{"compound": "PbBiSbSe4", "space_group": "R3m", "method": "B3PW91", "remark": "doubtful: the step to a band edge, which was taken from another method's bands, may not hold here", "calculated smallest valence-to-conduction band gap at the same k-point [eV]": 0.370}
{"compound": "hexagonal close-packed zinc metal", "system": "uniaxial strain ε = -1% along [0001]", "method": "PBEsol", "atomic volume [Å^3/atom]": 14.0, "observed": "unstrained Zn (P63/mmc): volume = 15.21 Å³/atom (diffraction)"}
{"compound": "SnSi6C7", "space_group": "R3m", "system": "+3% biaxial strain in (0001), no Poisson relaxation", "method": "PBEsol", "calculated smallest valence-to-conduction band gap at the same k-point [eV]": 2.364}
{"compound": "LiKH2S2", "space_group": "P-4m2", "method": "PBEsol", "calculated energy band gap [eV]": 2.98}